First-principles data

Calculations on Ni2Cu5 (C2/m) with MACE-MPA-0 (machine-learned potential) yield a Voigt–Reuss–Hill shear modulus of 55.65 GPa and a Hill-averaged Young's modulus of 147.8 GPa.
With GLLB-SC, we obtain for a two-dimensional structure of SnPtS4 (C2/m) (N = 2 layers) a calculated electronic band gap of 1.73 eV.
With RPBE, we obtain for anticotunnite sodium sulfide(001) surface (4.2 Å slab) a calculated electronic band gap of 1.54 eV.
Calculations on zinc-blende CdSe (F-43m) with HSE06+D3(BJ) yield a calculated largest gap near E_F of 1.656 eV and a calculated E_LUMO − E_HOMO of 1.656 eV. Experimentally, it has a band gap of 1.7 eV (zincblende, 300 K).
With DFT (PBEsol), we obtain for a neutral indium vacancy in a sheet of InTe (indium monotelluride) (supercell of 36 atoms) an E_vac − E_F of 5.29 eV.
With r2SCAN meta-GGA, we obtain for titanium on the hafnium site (site 2 of 2) in Hf2ZrSe3Te3 (P3m1) (1 of 8 replaced) a density of states N(E) averaged over approximately E_F ± 0.4 eV of 0.196 states/eV per atom.
With DFT (PBE), we obtain for a (001) film of MnAlGe (about 12 Å thick, with Mg for the outermost Al) an E_vac − E_F of 3.73 eV.
Calculations on the (10-10) surface of wurtzite BP (P63mc) (11.0 Å film) with HSE06+D3(BJ) yield an ionization potential of 5.43 eV.
With r2SCAN0, we obtain for ordered Zr0.5Ti0.5O2(100) surface (Pmma) (3.9 Å slab) a calculated electronic band gap of 5.67 eV. As measured, bulk Zr0.5Ti0.5O2 (alloy, Pbcn) has a band gap of 3.65 eV (diffuse reflectance at room temperature).
Calculations on AuGa(001) surface (Pnma) (6.3 Å slab) with rVV10 yield an E_vac − E_F of 4.20 eV.
Calculations on rutile iridium oxide(001) surface (9.5 Å slab) with DFT (PBE) yield an E_vac − E_F of 4.95 eV.
With MACE-MPA-0 (machine-learned potential), we obtain for BaSrTiSnO6 (Pmmm) a heat of formation of -2.78 eV per atom.
Calculations on Al2O3 (alumina) (Pnnm) with r2SCAN meta-GGA (remark: doubtful: it includes the strain energy of another functional's geometry) yield a heat of formation of -3.23 eV per atom. In experiments on Al2O3 (α, R-3c), the formation enthalpy is -3.4735 eV/atom.
With DFT (PBE), we obtain for Pb2TeS (R-3m) a mean atomic volume of 31.0 Å³ per atom.
With PBE+D3(BJ), we obtain for a neutral sulfur-on-selenium antisite (site 1 of 3) in ordered MoS0.5Se1.5 (P3m1) (supercell size: 24 atoms, reference: pure elements) a formation energy E_f of -0.52 eV.
With r2SCAN meta-GGA, we obtain for ordered AlP0.5As0.5(11-20) surface (R3m) (7.9 Å slab) an ionization potential of 5.83 eV.
Calculations on Ti3Ag(111) surface (Pm-3m) (9.3 Å slab) with SevenNet-l3i5 (machine-learned potential) yield a specific surface energy of 0.97 J/m².
Calculations on SrTiO3 (R3m) with DFT (PBE) yield a mean atomic volume of 12.3 Å³ per atom. Experiment gives SrTiO3 (Pm-3m) a volume of 11.91 Å³/atom (diffraction).
With DFT-LDA, we obtain for substitutional tantalum in body-centered cubic niobium (1 of 32 replaced) (remark: doubtful) a density of states N(E) averaged over approximately E_F ± 0.4 eV of 1.302 states/eV per atom.
Calculations on the (11-20) surface of CuPt-ordered InGaSb2 (R3m) (6.6 Å film) with DFT-LDA yield an avg. NN distance r_NN of 2.672 Å, a film thickness (nucleus to nucleus) of 5.129 Å and a shortest nearest-neighbor distance of 2.613 Å.
Calculations on NbMoCr2N2(110) surface (P4mm) (6.4 Å slab) with DFT (PBE) (remark: doubtful) yield an avg. NN distance r_NN of 1.996 Å, a film thickness (nucleus to nucleus) of 4.667 Å and a shortest nearest-neighbor distance of 1.903 Å.
Calculations on Sn substituting for Hf in rock-salt HfN (Fm-3m) (1 in 27) with r2SCAN meta-GGA yield a unit-cell edge length a of 4.535 Å, an average bond length at the dopant site (6 nearest neighbors) of 2.249 Å and a per-atom volume change ΔV/V_0 of 0.656 %.
With r2SCAN meta-GGA, we obtain for the (110) surface of 3C-SiC (F-43m) (10.8 Å film, hydrogen-capped) an E_vac − E_CBM of 3.07 eV.
Calculations on MoAlB MAB phase(001) surface (Cmcm) (7.7 Å slab) with DFT (PBE) yield a density of states N(E) averaged over approximately E_F ± 0.2 eV of 0.501 states/eV per atom.
Calculations on a neutral Li vacancy (6-fold site) in Li2MnV3O8 (R3) (28-atom cell, from the pure elements) with DFT (PBE) yield a formation energy E_f of 3.17 eV.
Calculations on RuAl (ruthenium aluminide) (R-3m) with DFT (PBE) yield a density of states N(E) averaged over approximately E_F ± 0.4 eV of 0.755 states/eV per atom, a direction-averaged Drude plasma frequency of 7.606 eV, a bare in-plane plasma frequency ω_p,ab of 7.604 eV, a c-axis Drude plasma frequency of 7.608 eV, a directionally averaged resistivity–mean free path product of 5.752 10⁻¹⁶ Ω m² and an in-plane ρ_0 × λ (⊥ c) of 5.751 10⁻¹⁶ Ω m².
With r2SCAN meta-GGA, we obtain for a two-dimensional structure of HfTiSiGeTe8 (remark: doubtful) an E_vac − E_CBM of 4.10 eV.
With r2SCAN meta-GGA, we obtain for HfTiZr2O8 (C222) a mean atomic volume of 13.5 Å³ per atom.
Calculations on AlB2-type ThAl2(11-20) surface (11.0 Å slab) with r2SCAN meta-GGA yield a density of states N(E) averaged over approximately E_F ± 0.2 eV of 0.583 states/eV per atom.
With HSE06 hybrid DFT, we obtain for a two-dimensional structure of GeSb2Te4 (GST124) (R3m) (thickness 1 layer) a calculated electronic band gap of 0.47 eV.
With PBE0@PBE, we obtain for NaLaOSe(11-20) surface (R3m) (16.0 Å slab) a calculated electronic band gap of 3.25 eV.
Calculations on a sheet of Janus SnSSe (P3m1) (1 layer) with DFT-LDA yield a heat of formation of -0.38 eV per atom.